{"compound": "TaNbN2", "space_group": "Pc, No. 7", "method": "MACE-MPA-0 (machine-learned potential)", "V/N [Å³/atom]": 10.9}
{"compound": "Ti2TaCo6Al3", "space_group": "Pmm2, No. 25", "system": "biaxial ε∥ = +1.5%, (001) plane", "method": "EAM (force field)", "V/N [Å³/atom]": 14.0}
{"compound": "Ca2TiSnO6", "space_group": "Pmm2", "method": "DFT (PBEsol)", "V/N [Å³/atom]": 12.5}
{"compound": "PbSi5N8", "space_group": "Pm", "method": "GFN1-xTB (tight binding)", "V/N [Å³/atom]": 12.3}
{"compound": "ZrSeTe", "space_group": "R3m, No. 160", "method": "PBE+D3(BJ)", "V/N [Å³/atom]": 26.8}
{"compound": "RhTi5Al6", "space_group": "P4/mmm, No. 123", "method": "DFT (PBEsol)", "V/N [Å³/atom]": 15.4}
{"compound": "LuNi2Si2", "space_group": "I4/mmm, No. 139", "system": "biaxial ε∥ = -1%, (001) plane", "method": "DFT (r2SCAN)", "V/N [Å³/atom]": 14.1}
{"compound": "Y2HfSiO7", "space_group": "Cm, No. 8", "system": "uniaxial [001] strain of +1%", "method": "MACE-MPA-0 (machine-learned potential)", "V/N [Å³/atom]": 15.0}
{"compound": "Ge-I", "method": "DFT (PBE)", "V/N [Å³/atom]": 24.0, "lab value": "volume 22.64 Å³/atom (298 K, diffraction)"}
{"compound": "CsCl-type RuAl", "method": "DFT (PBEsol)", "V/N [Å³/atom]": 13.2, "lab value": "volume 13.39 Å³/atom (diffraction)"}
{"compound": "AuLiAl4", "space_group": "Cccm, No. 66", "method": "PET-OMat-S (machine-learned potential)", "V/N [Å³/atom]": 16.5}
{"compound": "Cd4SSe2Te", "space_group": "P3m1", "system": "-2% biaxial strain in the (0001) plane", "method": "PET-OMAD-S (machine-learned potential)", "V/N [Å³/atom]": 28.1}
{"compound": "Au4AgIn2Sn", "space_group": "Pmm2, No. 25", "system": "uniaxial [100] strain of -0.75%", "method": "DFT (r2SCAN)", "V/N [Å³/atom]": 20.7}
{"compound": "Fe", "space_group": "Fm-3m, No. 225", "method": "MACE-MPA-0 (machine-learned potential)", "V/N [Å³/atom]": 10.3, "lab value": "Fe (Im-3m): volume 11.77 Å³/atom (300 K, diffraction)"}
{"compound": "Sb2S3", "space_group": "R-3m, No. 166", "method": "DFT-LDA", "V/N [Å³/atom]": 22.6, "lab value": "Sb2S3 (Pnma): volume 24.25 Å³/atom (173 K, diffraction)"}
{"compound": "MgCdCo4O8", "space_group": "F-43m, No. 216", "system": "biaxial ε∥ = +1.5%, (110) plane", "method": "DFT (PBE)", "V/N [Å³/atom]": 10.4}